Calculated properties

MACE-MPA-0 (machine-learned potential) run on Rh₅Al₃ (Cmmm), under biaxial strain of +1% in the (001) plane finished: cell volume per atom = 14.0 Å3/atom
GFN1-xTB (tight binding) run on beryllium telluride (BeTe) (F4̄3m), under biaxial strain of -0.8% in the (111) plane finished: cell volume per atom = 21.1 Å3/atom
SevenNet-0 (machine-learned potential) run on Hf₃Mn₂Pd (P4/mmm), under biaxial strain of -1% in the (110) plane finished: cell volume per atom = 16.4 Å3/atom
PET-MAD-S 1.6 (machine-learned potential) run on rhombohedral BiAlO₃ finished: cell volume per atom = 11.1 Å3/atom
LDA run on Ag2NiAl4 (R-3m) finished: cell volume per atom = 15.3 Å3/atom
PBEsol run on Sr₂CaMgCl₈ (Cmmm), under biaxial strain of +1% in the (100) plane finished: cell volume per atom = 28.8 Å3/atom
r2SCAN+rVV10 run on rocksalt caesium hydride (Fm3̄m) finished: cell volume per atom = 31.3 Å3/atom [experiment: volume 32.40 Å³/atom (diffraction)]
SevenNet-0 (machine-learned potential) run on UFeGa₅ (P4/mmm) finished: cell volume per atom = 17.4 Å3/atom
MACE-MPA-0 (machine-learned potential) run on InGa3BP5 (R3m), -0.75% biaxial strain in the (11-20) plane finished: cell volume per atom = 19.9 Å3/atom
CHGNet 0.3.0 (machine-learned potential) run on Sr₂RuRhO₆ (R3̄) finished: cell volume per atom = 12.6 Å3/atom
MACE-MPA-0 (machine-learned potential) run on ZrW₃O₈ (Cm) (remark: doubtful: it relaxed to a cell whose proportions differ from the given one's by over 8%) finished: cell volume per atom = 14.8 Å3/atom
AM05 run on chalcopyrite silver thioaluminate finished: cell volume per atom = 21.1 Å3/atom [experiment: volume 20.80 Å³/atom (diffraction)]